First-principles data

PbO2, (010)-oriented slab, about 15 Å thick, with S for the outermost O; HSE12+SOC; computed band-gap energy 0.0 eV
calcium titanate-type MgAl2O4, Ge_Mg, 1 in 6; DFT-r2SCAN; ΔE_sub 5.7 eV
In4PAsSb2 [Amm2]; DFT (LDA); computed E_LUMO − E_HOMO 0.000 eV
tetragonal Y2ScTe2 [P4/mbm], Hf_Y, 1 in 12; r²SCAN+SOC; density of states within about 0.4 eV of the Fermi energy 0.841 states/eV per atom
TaMo3Ge4Si4 [Pm], Al substituting for Si (next to 3 Ge, 3 Mo, 2 Si and 2 Ta), 1 in 8; optPBE-vdW (remark: doubtful: it includes the strain energy of another functional's geometry); ΔE_sub 0.4 eV
tetragonal Ca2AsH(001) surface [P4/nmm], 8.1 Å film; DFT-r2SCAN; conduction band minimum below the vacuum level 1.3 eV
tetragonal Ta5W(110) surface [P4/mmm], 4.6 Å film; HISS; computed band-gap energy 0.0 eV
TaRu3Al2 [P4/mmm]; PET-MAD-S 1.6 (machine-learned potential) (remark: without LO-TO splitting); highest Γ-point phonon frequency 402 cm⁻¹
orthorhombic BaMgSnAs2(100) surface [Cmc2_1], 9.1 Å film; N12-SX (remark: doubtful: this k-mesh is coarse for a metal); conduction band minimum below the vacuum level 2.3 eV
Mn2CuGe [P4/mmm], neutral Cu vacancy, 32-atom cell, from the pure elements; BLYP (remark: doubtful: it includes the strain energy of another functional's geometry); defect formation enthalpy ΔHf 0.5 eV
rhombohedral Ca4Sn3GeN8 [R-3m], He_i⁰, 32-atom cell, from the pure elements; TPSS (remark: doubtful: it includes the strain energy of another functional's geometry); defect formation enthalpy ΔHf 2.2 eV
orthorhombic IrAl3 [Pnma]; sX-LDA; density of states within about 0.4 eV of the Fermi energy 0.233 states/eV per atom
Pd2Si [P31m], Li substituting for Pd (4-fold site), 1 in 18; DFT-r2SCAN; density of states within about 0.4 eV of the Fermi energy 0.183 states/eV per atom
Bi3PS3 [P21/m], (010) surface, 6.1 Å film; DFT-PBEsol; average nearest-neighbor distance ⟨dNN⟩ 2.614 Å; slab thickness between the outermost nuclei 4.025 Å; shortest interatomic distance 2.435 Å
MgNiO2 [Pmmm]; DFT-HSE06; computed width of the largest electronic gap close to EF 4.744 eV; computed E_LUMO − E_HOMO 4.744 eV; highest spin moment of any atom 1.688 μ_B
Co3Si [I4/mmm], (100) surface, 7.1 Å film; PBEsol+DMFT; largest lasting magnetic moment of any d shell in the paramagnetic regime 1.498 μ_B; maximum short-time (τ = 0) d-shell moment 1.813 μ_B
IrRhP4 [Pc]; DFT-PBEsol; absorption edge at α = 10 μm⁻¹ 1.515 eV; reflectivity at 589 nm 45.72 %; 589 nm refractive index 4.886; k (589 nm) 1.167; 193 nm refractive index 1.853; k (193 nm) 2.452
trigonal KCaSbI6 [P312]; MACE-MPA-0+D3(BJ) (machine-learned potential); Voigt–Reuss–Hill shear modulus 4.93 GPa; Hill Young's modulus EH 13.19 GPa; elastic tensor component C11 22.94 GPa; elastic tensor component C12 13.06 GPa; elastic tensor component C13 9.18 GPa; elastic tensor component C33 16.31 GPa
L12 TiPd3 [Pm-3m], Na substituting for Ti, 1 in 8; HSE12s (remark: doubtful); density of states within about 0.4 eV of the Fermi energy 0.164 states/eV per atom
monoclinic SrCa2Zn2 [C2/m], Ba_Sr, 1 in 5; r²SCAN+SOC (remark: doubtful: it includes the strain energy of another functional's geometry); ΔE_sub 0.1 eV
rhombohedral NaRhSe2 [R3m]; WC (remark: doubtful: it includes the strain energy of another functional's geometry); E_form -0.7 eV per atom
cubic FeSi [Pm-3m], Bi_Si, 1 in 16; AM05 (remark: doubtful: the average over energy may be far from the value at the Fermi level itself, and can even change the other way); density of states within about 0.4 eV of the Fermi energy 0.654 states/eV per atom
orthorhombic CdSnSCl2 [Cmcm]; evGW0@r²SCAN; computed band-gap energy 3.9 eV [observed: CdSnSCl2 (orthorhombic): band gap = 2.87 eV]
orthorhombic TiIr5(010) surface [Cmmm], 11.6 Å film; HISS; E_vac − EF 5.0 eV
rhombohedral Sc4Au3In [R-3m], Sc_Au⁰ (8-fold site), 32-atom cell, from the pure elements; r²SCAN+SOC; defect formation enthalpy ΔHf 2.4 eV
hexagonal BaAlBO3F2 [P-62c], As_O, 1 in 18; DFT-HSE06; ΔE_sub 8.1 eV
Bf-TiB(100) surface, 9.8 Å film; rMS-RPBEl; density of states within about 0.2 eV of the Fermi energy 0.480 states/eV per atom
CoB [Cmcm]; DFT-HSE06; atomic volume 7 A^3/atom [observed: CoB (Pnma): volume = 7.86 Å³/atom (diffraction)]
Ti4ZnGe7 [I-4m2], Si substituting for Ge (site 3 of 5), 7.14% Si; DFT (LDA); density of states within about 0.4 eV of the Fermi energy 0.393 states/eV per atom
WIr, (110)-oriented slab, about 8 Å thick, with Al for the outermost Ir; TASK; E_vac − EF 3.9 eV
L12 Fe3Ge, Bi_Fe, 4.17% Bi; HSEsol; density of states within about 0.4 eV of the Fermi energy 0.290 states/eV per atom; spin polarisation of the electronic states near the Fermi level -16.38 %; net spin magnetisation per cell 66.33 μ_B; highest spin moment of any atom 3.088 μ_B
trigonal ordered Zr0.25Ti0.75Pd3 [P-3m1]; DFT-r2SCAN; atomic volume 15 A^3/atom